{"compound": "VTaGe", "space_group": "P-62m", "method": "MS-B86bl", "remark": "doubtful: it includes the strain energy of another functional's geometry", "E_form [eV/atom]": -0.42}
{"compound": "Cu3Ta", "space_group": "P-6m2", "method": "TM", "E_form [eV/atom]": 0.22}
{"compound": "LiKTeBr4Cl2", "space_group": "C2", "method": "MACE-MPA-0+D3(BJ) (machine-learned potential)", "E_form [eV/atom]": -1.30}
{"compound": "MnCaF6", "space_group": "C2/m", "method": "RPA@r²SCAN", "E_form [eV/atom]": -3.08}
{"compound": "SnZn4Se5", "space_group": "I4/mmm", "method": "GGA-PBEsol", "E_form [eV/atom]": -0.38}
{"compound": "La3AsS3", "space_group": "P21/m", "method": "PET-MAD-S 1.6 (machine-learned potential)", "E_form [eV/atom]": -2.30}
{"compound": "PtSnTi2Te8", "space_group": "P2/m", "method": "rev-vdW-DF2", "E_form [eV/atom]": -0.40}
{"compound": "AlIrTcTa", "space_group": "P-43m", "method": "MS1", "E_form [eV/atom]": -0.76}
{"compound": "Cr8V3Ti", "space_group": "P-4m2", "method": "DFT-LDA", "remark": "doubtful: it includes the strain energy of another functional's geometry", "E_form [eV/atom]": 0.02}
{"compound": "Pb2FeSeTe2", "space_group": "C2/m", "method": "MACE-MPA-0 (machine-learned potential)", "E_form [eV/atom]": -0.17}
{"compound": "Sc4BiTe2Se", "space_group": "I4/mmm", "method": "MACE-MPA-0 (machine-learned potential)", "E_form [eV/atom]": -1.11}
{"compound": "strontium bromide (SrBr2)", "space_group": "P63/mmc", "method": "HSE06 hybrid DFT", "E_form [eV/atom]": -2.18, "measured": "SrBr2 (P4/n): formation enthalpy = -171 kcal/mol (298 K)"}
{"compound": "L12 Mn3Ge", "space_group": "Pm-3m", "method": "r²SCAN+rVV10", "E_form [eV/atom]": -0.09}
{"compound": "Cu4Nb", "space_group": "R-3m", "method": "HSE06 hybrid DFT", "E_form [eV/atom]": 0.15}
{"compound": "SnZrHfS6", "space_group": "P3m1", "method": "GGA-PBEsol", "E_form [eV/atom]": -0.94}
{"compound": "strontium plumbate (SrPbO3)", "space_group": "Pm-3m", "method": "r²SCAN+rVV10", "E_form [eV/atom]": -1.88, "measured": "SrPbO3 (Pnma): formation enthalpy = -949.4 kJ/mol (powder, 298.15 K, isoperibol solution calorimetry in 6M HCl)"}